NaTl3Nb4O9(PO4)2 (Ama2): calculated and measured properties

Volume: expt.: 14.33 Å³/atom (293 K, diffraction) | calculated: r²SCAN 14.45 Å³/atom